Calculated properties

Formula  Symmetry  Case  Theory  Volume [Å³/atom]  experiment
CaCd2  P63/mmc  -  r2SCAN meta-GGA  24.9  -
CuSe  Pmmn  -  r2SCAN+rVV10  18.2  CuSe (P63/mmc): volume = 19.31 Å³/atom (diffraction)
La2ReO5  I4/m  -  r2SCAN meta-GGA  15.1  -
Tl3InCl4  Im-3m  -  r2SCAN+rVV10  27.2  -
SrAg2Tl  Cmcm  -  r2SCAN meta-GGA  25.5  -
Ag2ZrBr6  R-3  -  r2SCAN+rVV10  28.3  -
NaAuTe  P63/mmc  -  r2SCAN+rVV10  25.7  volume = 25.54 Å³/atom (diffraction)
Ru2TaSi  Fm-3m  -  r2SCAN meta-GGA  14.2  -
TiIrBe2  Fm-3m  -  r2SCAN meta-GGA  11.3  -
SrPb2Cl6  P-62m  -  vdW-DF-cx  24.7  -
ThIrAs  P63/mmc  -  DFT (PBE)  21.3  -
Li2Pt3Be  P-3m1  -  r2SCAN meta-GGA  13.3  -
Rb2W4O13  P6  no spin  r2SCAN meta-GGA  14.8  -
ZrCu2  I4/mmm  -  DFT (PBE)  15.6  -
Mg2PdGa3  Cmcm  -  r2SCAN meta-GGA  16.9  -
CaTiN2  P63/mmc  -  r2SCAN+rVV10  11.4  CaTiN2 (Pmmn): volume = 13.41 Å³/atom (293 K, diffraction)